Computed values

## Pb4CdTeSe4 (I4/m, No. 87)
LDA results
volume: 27.0 Å³ per atom

## ordered In0.5Al1.5NAs (P3m1, No. 156)
LDA results
volume: 16.9 Å³ per atom

## Hg2MnZnS2Se2 (P1, No. 1), (001)-plane biaxial strain: +3%
PBEsol results
volume: 24.6 Å³ per atom

## YMgRh2Ge2 (P-3m1)
r2SCAN+SOC results
volume: 17.4 Å³ per atom

## CdMg2Cu2 (I4/mmm, No. 139)
optB88-vdW results
volume: 18.5 Å³ per atom

## La2ScSnN (P4/mmm, No. 123)
TM results
volume: 23.6 Å³ per atom

## Zn4S2SeTe (Cm)
PET-OMAD-S (machine-learned potential) results
volume: 22.1 Å³ per atom

## Ca2ZnAl (Cmcm, No. 63)
r²SCAN results
volume: 24.8 Å³ per atom

## CoPdPt2N (P4/mmm, No. 123)
r²SCAN results
volume: 13.2 Å³ per atom

## chalcopyrite CuInS2 (I-42d)
vdW-DF2 results
volume: 23.8 Å³ per atom
experiment: volume 21.04 Å³/atom (diffraction)

## C54 TiSi2
SCAN+rVV10 results
volume: 13.9 Å³ per atom
experiment: volume 14.14 Å³/atom (diffraction)

## Ru (Fm-3m)
AM05 results
volume: 13.4 Å³ per atom
experiment: Ru (P63/mmc): volume 13.57 Å³/atom (diffraction)

## CuAlTe2 (I-42d), -1.6% biaxial strain in the (001) plane
PBEsol results
volume: 26.5 Å³ per atom

## ordered Mg0.25Hg0.25Zn0.5O (Pmm2, No. 25)
PBEsol results
volume: 13.0 Å³ per atom

## MgCd4Te2S3 (Cm)
PBEsol results
volume: 27.8 Å³ per atom

## BaHfBi2 (R-3m, No. 166)
HSE06 results
volume: 34.1 Å³ per atom